r2SCAN+rVV10 gives the (111) facet of strontium diiodide (SrI2) in Pbca, No. 61 an E_surf of 0.3 J/m^2.

r2SCAN+rVV10 gives RuRhInSb4 in P21/c, No. 14 an atomic volume of 21 A^3/atom.

r2SCAN+rVV10 gives MnAlSiPS3 in P3m1, No. 156 a maximum local magnetic moment of 4.25 μB, a magnetization of 0.00 T and an energy advantage of parallel spin alignment over the best alternative arrangement of -19 meV per magnetic atom.

r2SCAN predicts that scandium orthovanadate (ScVO4) in P21/c, No. 14 has a K0 of 89 GPa. As measured, ScVO4 (zircon, I41/amd) has a bulk modulus of 178 GPa (300 K, high-pressure powder XRD).

r2SCAN predicts that Ba3Cd2Sc2P2O5(101) surface in I4/mmm, No. 139 has an E_surf of 0.9 J/m^2.

r2SCAN predicts that MnCr2VTe6 in R-3 has a ΔEf of -0.5 eV atom⁻¹.

r2SCAN predicts that Ca2ScAsS2 in I4/mmm, No. 139 has an atomic volume of 22 A^3/atom.

r2SCAN+rVV10 predicts that Zn2CrS4 in Cm, No. 8 (remark: the magnetic order is undecided) has a net magnetic moment μ of 0.4 μB/atom.

r2SCAN gives Ba3CrS5(10-10) surface in P63/mcm, No. 193 an E_surf of 0.5 J/m^2.

PBEsol+DMFT at 600 K, paramagnetic gives MnN2 in P-4m2, No. 115 (double counting: following, bands: pbesol, kelvin: 600) a calculated paramagnetic-phase band gap from dynamical mean-field theory of 0.0 eV, an effective mass enhancement from dynamical mean-field theory of 1.20, a DMFT Sommerfeld coefficient Cel/T per formula unit of 4.2 mJ/(mol K²), a DMFT long-time local moment along one axis in the paramagnetic state, maximum over sites of 0.20 μB and a largest equal-time local moment along one axis in DMFT of 1.84 μB.

r2SCAN predicts that YV6S8 in P1, No. 1 has a G-modulus of 27 GPa and an elastic modulus (E) of 73 GPa.

r2SCAN gives PtSi3 in R-3m, No. 166 a ΔEf of -0.3 eV atom⁻¹.

r2SCAN+rVV10 gives GeWTe3 in P1, No. 1 a calculated density of 7.78 g/cm3, a decomposition energy ΔEd (compound minus competing phases) of 28 meV atom⁻¹, a cohesive energy of the solid of 4.06 eV atom⁻¹ and a total DOS at the Fermi energy of 0.11 per eV per atom.

r2SCAN+rVV10 predicts that PdGaS3 in P2/c, No. 13 has a calculated density of 4.40 g/cm3, a decomposition energy ΔEd (compound minus competing phases) of 46 meV atom⁻¹ and a cohesive energy of the solid of 3.90 eV atom⁻¹.

r2SCAN+rVV10 predicts that chalcopyrite cadmium germanium diarsenide(100) surface has an E_surf of 0.8 J/m^2.

r2SCAN predicts that Fe2IrPd(10-14) surface in R-3m, No. 166 has a work function of 5.0 eV.